Computed values

Ti2Mn4Al3 intermetallic (space group P-3m1) | DFT (r2SCAN) | magnetisation μ_0M computed with the r²SCAN functional: 0.00 T
bcc SF6 (space group Im-3m) | r2SCAN+rVV10 | average volume per atom: 13.3 Å³/atom [experimental value: SF6 (C2/m): volume 12.64 Å³/atom (diffraction)]
CuSbS (space group Pnma) | hybrid DFT (HSE06) | theoretical band gap: 0.58 eV
SrAlIO6 (0001) (space group P312) | DFT (r2SCAN) (remark: may be polar) | surface formation energy: 2.40 J/m²
Ta2MoRe intermetallic (space group Fm-3m) | DFT (r2SCAN) | ρ: 16.31 g cm⁻³ | energy relative to competing phases: -16 meV atom⁻¹ | atomisation energy per atom: 7.66 eV atom⁻¹ | Fermi-level density of states: 0.46 per eV per atom
Y3Ir2Si3 (yttrium iridium silicide) (space group Cmcm) | DFT (r2SCAN) | magnetic moment: 0.00 μB/atom
CrTe5 (chromium telluride) (space group P2/m) | DFT (r2SCAN) | shear modulus μ: 14 GPa | Young's modulus: 37 GPa
Mg2CdTe3 (magnesium cadmium telluride) (space group Cc), (33-1) surface plane | r2SCAN+rVV10 | surface formation energy: 0.44 J/m²
InGeSe (space group R-3m) | hybrid DFT (HSE06) | theoretical Eg (direct): 0.57 eV
CuGaCr4Se8 (space group F-43m), (100) surface | DFT (r2SCAN) | surface formation energy: 0.54 J/m²
LiSr3RuO6 (lithium strontium ruthenium oxide) (space group R-3c) | hybrid DFT (HSE06) | theoretical band gap: 2.93 eV
Fe4CoAl intermetallic (space group P3m1), (11-21) surface plane | DFT (r2SCAN) | surface formation energy: 2.56 J/m²
orthorhombic Cu3Ge (100) | DFT (r2SCAN) | surface formation energy: 1.08 J/m²
FeInF6 (iron indium fluoride) (space group R-3) | r2SCAN+U | theoretical band gap: 3.85 eV
CaCuP (calcium copper phosphide) (space group P63/mmc), (0001) surface plane | DFT (r2SCAN) | workfunction: 2.04 eV
ordered AgAlTe1.5S0.5 (space group C2) | DFT (r2SCAN) | average volume per atom: 28.0 Å³/atom